We ran PBEsol on Mo₃W₂ (C2/m, monoclinic) (+0.75% [100] uniaxial strain) and found that its V/N is 15.5 Å3/atom.

When simple cubic tin (under 0.5 GPa pressure) is calculated with PET-MAD-S 1.6 (machine-learned potential), the V/N is 28.3 Å3/atom. In experiments on Sn (I41/amd) at ambient pressure, the volume is 27.06 Å³/atom (298 K, diffraction).

We ran MACE-MPA-0 (machine-learned potential) on Cu₅CdO₆ (Cm, monoclinic) and found that its V/N is 12.3 Å3/atom.

When Cu₆Nb₇ (R3̄m, rhombohedral) is calculated with RPBE, the V/N is 15.6 Å3/atom.